compound, symmetry, experimental value, theory, remark, result
NiSO4, Cmcm, "a = 5.155, b = 7.842, c = 6.338 Å (diffraction, on the paper's own axes)", HSE06+D3, D3 may have made this false, lattice parameter along the a axis 5.143 Å; lattice constant b 7.808 Å; cell parameter along the c axis 6.286 Å
EuKGeS₄, P2₁, -, r2SCANh, -, "lattice parameter along the a axis 6.638 Å; lattice constant b 6.756 Å; cell parameter along the c axis 8.614 Å; ∠(a, c) 107.21 °"
Nd2Ti2O7, P21, "a = 7.675, b = 5.466, c = 13.005 Å (monoclinic layered perovskite, ceramic, X-ray diffraction, on the paper's own axes)", revPBE+D3, -, "lattice parameter along the a axis 7.671 Å; lattice constant b 5.490 Å; cell parameter along the c axis 13.115 Å; ∠(a, c) 98.51 °"
MgCs₂Ge₃Se₈, P2₁2₁2₁, "a = 7.663, b = 12.724, c = 17.772 Å (293 K, diffraction, on the paper's own axes)", HSEsol, -, lattice parameter along the a axis 7.665 Å; lattice constant b 13.011 Å; cell parameter along the c axis 17.662 Å
α-InCuSe₂, -, "a = 5.789, c = 11.612 Å (chalcopyrite, 298 K)", r2SCAN+D3, -, lattice parameter along the a axis 5.771 Å; cell parameter along the c axis 11.609 Å
magnetoplumbite-type Fe₁₂SrO₁₉, -, "a = 5.864, c = 23.03 Å (M-type hexagonal ferrite)", r2SCAN+D3, D3 may have made this false, lattice parameter along the a axis 5.847 Å; cell parameter along the c axis 22.905 Å
beta-AlK₃F₆, -, -, revPBE, -, lattice parameter along the a axis 13.872 Å; cell parameter along the c axis 8.905 Å
B2 AlNi, Pm3̄m, a = 2.882 Å (B2), DFT-PBE, -, lattice parameter along the a axis 2.894 Å
NbInO₄, P2/c, "a = 4.836, b = 5.771, c = 5.144 Å (powder X-ray diffraction, on the paper's own axes)", DFT-PBE, -, "lattice parameter along the a axis 4.895 Å; lattice constant b 5.875 Å; cell parameter along the c axis 5.200 Å; ∠(a, c) 91.05 °"
omeiite (OsAs₂), -, "a = 5.412, b = 6.19, c = 3.013 Å (diffraction, on the paper's own axes)", PBE0, -, lattice parameter along the a axis 5.404 Å; lattice constant b 6.191 Å; cell parameter along the c axis 3.008 Å
NbI₅, P1̄, "a = 7.591, b = 10.322, c = 6.977 Å (X-ray diffraction, on the paper's own axes)", DFT-r2SCAN, -, "lattice parameter along the a axis 7.259 Å; lattice constant b 7.837 Å; cell parameter along the c axis 10.588 Å; interaxial angle alpha 109.21 °; ∠(a, c) 91.11 °; γ 116.08 °"
Ti₃O₇H₂, C2/m, -, DFT-r2SCAN, -, "lattice parameter along the a axis 16.001 Å; lattice constant b 3.733 Å; cell parameter along the c axis 9.429 Å; ∠(a, c) 98.82 °"
KYTe₂O₆, Pnma, "a = 13.563, b = 5.991, c = 8.56 Å (298 K, diffraction, on the paper's own axes)", PBE0, -, lattice parameter along the a axis 13.725 Å; lattice constant b 5.996 Å; cell parameter along the c axis 8.819 Å
Ba8Sn4S15, Pca21, -, RPBE, -, lattice parameter along the a axis 29.515 Å; lattice constant b 8.938 Å; cell parameter along the c axis 26.006 Å
LaNiC2, Amm2, "a = 3.957, b = 4.561, c = 6.199 Å (orthorhombic CeNiC2 type, 300 K, neutron powder diffraction, on the paper's own axes)", DFT-r2SCAN, -, lattice parameter along the a axis 4.010 Å
L12 Pt₃Cr, -, a = 3.873 Å (diffraction), DFT (LDA), -, lattice parameter along the a axis 3.833 Å
Zn₃P₂S₈, P4̄n2, "a = 7.823, c = 9.053 Å (diffraction)", r2SCAN+D4, -, lattice parameter along the a axis 7.762 Å; cell parameter along the c axis 9.077 Å
AgBiP2S6, P-1, "a = 6.383, b = 7.144, c = 9.537 Å (single crystal, 298 K, single-crystal X-ray diffraction, on the paper's own axes)", OFR2, -, "lattice parameter along the a axis 6.388 Å; lattice constant b 7.218 Å; cell parameter along the c axis 9.668 Å; interaxial angle alpha 93.22 °; ∠(a, c) 90.69 °; γ 96.15 °"
double perovskite NbAlSr₂O₆, -, "a = 7.779 Å (295 K, X-ray powder diffraction)", r2SCAN+rVV10, -, lattice parameter along the a axis 7.767 Å
CrSb₂, Pnnm, "a = 6.028, b = 6.874, c = 3.272 Å (powder, on the paper's own axes)", HSE06+D3, D3 may have made this false, lattice parameter along the a axis 6.042 Å; lattice constant b 6.848 Å; cell parameter along the c axis 3.211 Å
Rb₂In₂Te₆O₁₆, P1̄, -, vdW-DF-cx, -, "lattice parameter along the a axis 5.772 Å; lattice constant b 7.575 Å; cell parameter along the c axis 11.075 Å; interaxial angle alpha 79.52 °; ∠(a, c) 89.39 °; γ 70.15 °"
HoPt2, Fd-3m, a = 7.591 Å (powder X-ray diffraction), DFT-HSE06, -, lattice parameter along the a axis 7.605 Å
NbCsB₂O₆, Pmn2₁, "a = 7.527, b = 3.988, c = 9.717 Å (diffraction, on the paper's own axes)", r2SCAN+D4, -, lattice parameter along the a axis 7.567 Å; lattice constant b 3.976 Å; cell parameter along the c axis 9.727 Å
pyrochlore Zr₂Nd₂O₇, -, "a = 10.623 Å (pyrochlore, powder XRD)", optB88-vdW, -, lattice parameter along the a axis 10.736 Å